1. Mg2CdZnTe4 (Cm), -1.5% uniaxial strain along [001]: r2SCAN volume 32.6 Å³ per atom
2. Co5 Fe1 Zn2 (I4/mmm, tetragonal): MACE-MPA-0 (machine-learned potential) volume 11.8 Å³ per atom
3. Co1 Ga1 Mn1 Ti1 (F-43m, cubic), -0.8% biaxial strain in the (001) plane: r2SCAN (remark: doubtful) volume 13.5 Å³ per atom
4. Ge1 Li1 Rh1 Ti1 (F-43m, cubic): HSE06 volume 13.4 Å³ per atom
5. ZnSe (P42/mnm), -0.75% biaxial strain in the (100) plane: PBEsol volume 23.5 Å³ per atom; vs experiment: unstrained ZnSe (F-43m): volume 22.76 Å³/atom (diffraction)
6. Ba1 Ca1 O8 Y4 (F-43m, cubic): r2SCAN volume 16.8 Å³ per atom
7. Cd1 F6 Ir1 (R-3, rhombohedral): SevenNet-0 (machine-learned potential) volume 15.6 Å³ per atom
8. Hf2ZrTiN4 (Pmmm): PET-OMat-S (machine-learned potential) volume 11.3 Å³ per atom
9. Co3 Fe1 V2 (C2, monoclinic): SOGGA11 volume 12.1 Å³ per atom
10. alpha-Ti, +0.5% biaxial strain in the (11-20) plane: r2SCAN volume 17.4 Å³ per atom; vs experiment: unstrained Ti (P63/mmc): volume 17.66 Å³/atom (diffraction)
11. Ca5 Li3 Pt3 Sr1 (Cm, monoclinic), at 0.5 GPa: PBEsol volume 26.9 Å³ per atom
12. Ca2 In1 La1 S4 (P2/m, monoclinic), +2.4% biaxial strain in the (001) plane: r2SCAN volume 26.2 Å³ per atom